Calculations on cotunnite-type plumbous bromide with DD-RSH-CAM with spin-orbit coupling yield a computed E_gap of 4.05 eV. Experiment gives it a band gap of 4.1 eV (8 K, two-photon excitation spectroscopy).
Calculations on monoclinic Ti₂WS₈ in P2₁/m with r2SCAN+rVV10 yield an atomic volume of 18.8 Å³ per atom.